Simulation summary

We ran EAM (force field) on Fe4CoNi3 (space group P4/mmm) and found that its elastic modulus C44 is 99.46 GPa, its Hill-averaged Poisson ratio is 0.341, its polycrystalline longitudinal elastic wave velocity vl is 4.959 km s⁻¹, its transverse wave speed cT in a polycrystalline solid is 2.438 km s⁻¹ and its Debye temperature from elastic constants is 362.7 K. When InGaSTe (space group Ima2) is calculated with MGGAC, the hole effective mass mh* harmonically averaged over directions is 0.307 m_e. We ran HSE06+D3 on Bi2Sb4SeTe8 (space group P3m1) (under +6.75% shear between [1-100] and [11-20]) and found that its calculated electronic band gap is 0.31 eV. We ran HSE on Na5Co2S4Br (space group I4mm) and found that its calculated minimum direct energy gap is 3.650 eV and its maximum local spin moment is 2.410 μB. When PuRh3 (space group Pm-3m) is calculated with HSE, the lowest zone-centre optic mode frequency (negative when imaginary) is 112.0 1/cm. We ran vdW-DF-C09 on Na2H16SO12 (space group P-1) (+2.25% biaxial strain parallel to (001)) and found that its electron effective mass m* is 0.53 m_e. We ran r²SCAN on barium bismuthate (BaBiO3) (space group Pm-3m) and found that its V/N is 16.7 Å^3/atom. In experiments on BaBiO3 (C2/m), the volume is 16.42 Å³/atom (diffraction). We ran BEEF-vdW on Pt2NiAgCo8 (space group P2/m) (+2% strain along the [010] axis, no transverse cell relaxation) and found that its total magnetic moment per atom is 1.26 Bohr magnetons per atom. We ran r2SCAN+D3(BJ) on C5N4 (space group R3c) (+3% (11-20) biaxial strain, out-of-plane dimension fixed) (remark: doubtful) and found that its hole effective mass mh* harmonically averaged over directions is 2.953 m_e. When LaAuSi (space group P63mc) is calculated with GGA-PBEsol, the elastic modulus C33 is 96.88 GPa, the elastic modulus C44 is 44.58 GPa, the Hill-averaged Poisson ratio is 0.303, the polycrystalline longitudinal elastic wave velocity vl is 4.128 km s⁻¹, the transverse wave speed cT in a polycrystalline solid is 2.196 km s⁻¹ and the Debye temperature from elastic constants is 258.4 K. We ran HSE06+D3(BJ) on CF2OS (space group P21/c) and found that its calculated electronic band gap is 4.93 eV. When PbSrBiSbO6 (space group F-43m) is calculated with HLE17, the electron effective mass m* is 0.34 m_e.